MnBaF4 (Cmc2_1, orthorhombic) was studied in DFT (r2SCAN), where its ΔHf equals -3.54 eV/atom.
pyrochlore Ta2Sn2O7 was studied in HSEsol, where its calculated bandgap equals 2.29 eV.
Within HSE06, corrected for spin-orbit coupling, InSb2Se4Br (C2/m, monoclinic) is found to have a ΔHf of -0.46 eV/atom.
Eu3S4 (I-43d) was studied in r²SCAN0, where its a-axis lattice constant equals 8.573 Å. As measured, Eu3S4 (I-43d) has a = 8.534 Å (Th3P4 type).
Within DFT (r2SCAN), InKS2 (C2/c, monoclinic) is found to have an energy of cohesion of 3.45 eV/atom.
xenotime YPO4 (I41/amd) was studied in B3LYP, where its calculated smallest direct gap equals 8.19 eV. In the lab, it shows an optical gap of 8.55 eV (powder, 7 K, exciton peak in VUV luminescence excitation spectrum).
Within CAM-B3LYP, KAg2PS4 (I-42m) (on the r2SCAN structure) is found to have a calculated bandgap of 5.06 eV. Experimentally, KAg2PS4 (I-42m) has an optical gap of 2.92 eV (at an unstated temperature, from a Tauc plot).
Within B3LYP, pyrite-type RhSe2 (Pa-3, cubic) is found to have a total magnetic moment per atom of 0.22 Bohr magnetons per atom.